Calculated properties

| compound | space group | system | method | calculated band gap [eV] | experiment |
|---|---|---|---|---|---|
| Cd2HgS2Se | No. 44 | - | MN12-SX | 1.08 | - |
| ordered ZnSn0.5Si0.5N2 | No. 82 | - | HSE06 | 2.77 | - |
| MgO | No. 87 | - | r2SCAN+D3(BJ) | 3.93 | MgO (rock salt, Fm-3m): band gap = 7.7 eV |
| BaSrTiTe2Se2 | No. 4 | - | optB88-vdW | 1.48 | - |
| Au3Sn6BiSb2 | No. 12 | [001] axis strained by +1.5%, remaining dimensions unchanged | PBEsol | 0.00 | - |
| InAl5P4As2 | No. 156 | - | HSE12s | 1.17 | - |
| RaAlInTe4 | No. 23 | [100] axis strained uniaxially by -1.2% | r2SCAN+rVV10 | 1.46 | - |
| Ba2MgB2O6 | No. 12 | keeping the Sr2MgB2O6 lattice | DD-r2SCANH | 8.65 | - |
| NaLiSrSiO4 | No. 82 | ε_biax = -1% in the (001) plane | LDA | 4.58 | - |
| RaTe3 | No. 113 | - | WC | 0.80 | - |
| ordered W0.5Mo0.5S1.75Se0.25 | No. 156 | (0001)-plane biaxial strain: +1.5%, cell clamped out of plane | SCAN0 | 1.70 | - |
| LaMg4Ge3 | No. 123 | - | HSE06 | 0.00 | - |
| ordered In0.4Al0.6N | No. 166 | pressure: 5 GPa | HSE06 | 3.72 | - |
| CaCl2-type GeO2 | No. 58 | pressure: 4.5 GPa | HSE06 | 4.05 | GeO2 (rutile, P42/mnm) at ambient pressure: band gap = 4.68 eV (10 K, optical absorption) |
| SrAg4In | No. 216 | - | HISS+SOC | 0.00 | - |
| ordered Cd0.5Zn0.5Se0.5Te0.5 | No. 160 | ε_biax = +1.6% in the (10-10) plane | r²SCAN | 1.01 | - |
| ordered In0.5Al0.5P0.5Sb0.5 | No. 17 | - | HSEsol | 0.93 | - |
| TeS | No. 1 | ε_biax = -2% in the (001) plane | LDA | 0.43 | - |
| CaTl2GeSe4 | No. 121 | - | HSE06 | 1.40 | - |
| AgGaSe2O8 | C2/m | - | BLYP | 1.41 | - |
| La4GaPS2 | No. 10 | keeping the Y4GaPS2 lattice | PBEsol | 0.00 | - |
| Y2CN2O2 | No. 164 | - | DD-PBE0 | 6.04 | - |
| Rh2In2Sn | P-3m1 | -3% biaxial strain in the (0001) plane | HSEsol | 0.00 | - |
| Ta2CrCu | No. 225 | - | PBEsol+DMFT | 0.00 | - |